Task: estimate the HSE result for neutral antisite silicon on the germanium sublattice (SiGe) (next to 4 Ge) in ordered Ge$_{0.75}$Si$_{0.25}$ (space group Cmcm) (supercell of 32 atoms).
Answer: calculated largest energy gap near the Fermi level 0.867 eV and calculated E$_{LUMO}$ − E$_{HOMO}$ 0.867 eV

Task: estimate the MS-B86bl result for a neutral zinc vacancy (VZn) (site 5 of 5) in Zn$_{7}$CdSe$_{2}$Te$_{6}$ (space group Pmm2) (supercell of 32 atoms).
Answer: calculated largest energy gap near the Fermi level 1.232 eV and calculated E$_{LUMO}$ − E$_{HOMO}$ 0.000 eV

Q: What does r²SCAN give for substitutional bismuth on the calcium site (BiCa) in ilmenite-type SnCaO$_{3}$ (site fraction 1/8)?
A: The calculated largest energy gap near the Fermi level is 3.171 eV and the calculated E$_{LUMO}$ − E$_{HOMO}$ is 0.000 eV.
Measurements on undoped SnCaO3 (R-3) find a band gap of 4.4 eV (powder, optical absorption).

Task: estimate the HSE result for substitutional silver on the copper site (AgCu) (next to 1 Cu, 2 Hf and 4 Te) in HfCu$_{2}$Te$_{3}$ (space group P$\bar{1}$) (site fraction 1/8).
Answer: calculated largest energy gap near the Fermi level 0.654 eV and calculated E$_{LUMO}$ − E$_{HOMO}$ 0.654 eV